Calculated properties

Hf2Se8SnV (No. 156); rVV10; E_form -0.84 eV/atom
KLaGeF6 (P3); EV93; mean clamped-ion dielectric constant 2.587; polarization-averaged long-wavelength refractive index 1.609; ne − no 0.031
Cu2Nb (No. 71); PBEsol; volume per atom 13.5 A^3/atom
Al4GeIr5 (No. 123), +2% uniaxial strain along [110]; PBEsol; volume per atom 13.7 A^3/atom
MgRh5 (No. 189), +2% biaxial strain in the (0001) plane; r²SCAN; D(E) averaged from about 0.2 eV below to about 0.2 eV above EF 1.168 states/eV per atom; total energy per atom referenced to zero strain 12.81 meV per atom; direction-averaged in-plane stress σip (positive for tension) 6.986 GPa
Al2ScTiZn4 (No. 123); PET-OMat-S (machine-learned potential); E_form -0.17 eV/atom
C54 TiSi2 (Fddd), +1.2% uniaxial strain along [100]; MACE-MPA-0 (machine-learned potential); volume per atom 14.1 A^3/atom; vs experiment: unstrained TiSi2 (Fddd): volume = 14.14 Å³/atom (diffraction)
LaRu2SiAs (I4mm); HSE06; D(E) averaged from about 0.2 eV below to about 0.2 eV above EF 0.337 states/eV per atom
NiSi2V2 (No. 71); PET-OMat-S (machine-learned potential); lowest zone-center optical phonon frequency (negative if imaginary) 147.2 cm⁻¹
ordered Mg0.5Zn0.5S0.5Se0.5 (No. 115), +3% biaxial strain in the (001) plane; r²SCAN0; calculated energy gap 4.05 eV
NaPd2 (No. 227); PBEsol; bulk modulus K 96 GPa
Al3CoNiRu (No. 99), +2% biaxial strain in the (110) plane; LAK; D(E) averaged from about 0.2 eV below to about 0.2 eV above EF 0.330 states/eV per atom
InGa2AlP4 (I-4); evGW@r²SCAN; calculated direct band gap 2.516 eV
PdSnSb2 (Cmmm); PET-OMat-S (machine-learned potential); E_form -0.19 eV/atom
Ga2LaNi2Sc (No. 164), on the lattice of LaScNi2Sn2; SOGGA (remark: doubtful: a control may not isolate what it is meant to, or may not be quite as described); D(E) averaged from about 0.2 eV below to about 0.2 eV above EF 0.989 states/eV per atom
Be2Cd3Te5 (No. 119); PBEsol; elastic constant C13 39.30 GPa; elastic constant C33 70.94 GPa; elastic constant C44 24.98 GPa; Poisson's ratio (Voigt–Reuss–Hill average) 0.317; longitudinal wave velocity of the polycrystalline aggregate 3.606 km/s; polycrystalline transverse sound velocity 1.865 km/s
IrAu3 (Pm-3m); PBEsol; average electron speed at the Fermi level 3.885 10⁵ m/s; isotropic shear modulus μ (Hill approximation) 28.27 GPa; VRH Young's modulus 81.26 GPa; elastic constant C11 232.3 GPa; elastic constant C12 208.1 GPa; elastic constant C44 49.27 GPa
Ba2Zn3 (No. 166); MACE-MPA-0 (machine-learned potential); E_form -0.13 eV/atom
Co4MoZr (No. 216); r²SCAN+rVV10 (remark: doubtful: a missing or small moment may come from starting with too little spin, or none); E_form 0.09 eV/atom
Mo7Ta (No. 65); PBEsol; electrical resistivity at 300 K 5.0 μΩ·cm
PSi (No. 166); LDA (remark: doubtful: it includes the strain energy of another functional's geometry); E_form -0.13 eV/atom; vs experiment: PSi (Cmc21): formation enthalpy = -61.9 kJ/mol (298 K)
InMg2N (No. 166); r²SCAN (remark: without LO-TO splitting); top zone-centre optical mode 499 cm⁻¹
YPt4In (F-43m); HSE06; bulk modulus K 179 GPa
CuPtW (No. 129); HISS; D(E) averaged from about 0.2 eV below to about 0.2 eV above EF 0.305 states/eV per atom
AlN4PZn2 (No. 82); PBEsol; bulk modulus K 200 GPa
GeLiO5Ta (No. 15); MACE-MPA-0 (machine-learned potential); volume per atom 12.6 A^3/atom; vs experiment: volume = 12.59 Å³/atom (diffraction)
CdGeP2 chalcopyrite, -0.5% biaxial strain in the (001) plane; PBEsol; volume per atom 22.0 A^3/atom; vs experiment: unstrained CdGeP2 (I-42d): volume = 22.15 Å³/atom (diffraction)
BaCaC2O6 (P21/m); PBEsol; calculated energy gap 4.68 eV
GaAlN2 (P-4m2), at 10 GPa; PBEsol; lowest zone-center optical phonon frequency (negative if imaginary) 162.0 cm⁻¹; directionally averaged lattice thermal conductivity κL at 300 K 130.8 W/(m·K); lattice thermal conductivity κ⊥ (normal to c) at 300 K 151.5 W/(m·K); κL,c(300 K) 89.50 W/(m·K); average κL at 300 K (isotopically pure) 141.5 W/(m·K)
AuPSr2 (No. 166); r²SCAN; lowest zone-center optical phonon frequency (negative if imaginary) 62.81 cm⁻¹; directionally averaged lattice thermal conductivity κL at 300 K 1.268 W/(m·K); lattice thermal conductivity κ⊥ (normal to c) at 300 K 1.380 W/(m·K); κL,c(300 K) 1.044 W/(m·K); average κL at 300 K (isotopically pure) 1.268 W/(m·K)
CsRbK2OI2 (I4mm); LDA; elastic constant C13 7.91 GPa; elastic constant C33 36.56 GPa; elastic constant C44 1.61 GPa; Poisson's ratio (Voigt–Reuss–Hill average) 0.350
N4Ti3 (No. 166); PBEsol; lowest zone-center optical phonon frequency (negative if imaginary) -45.81 cm⁻¹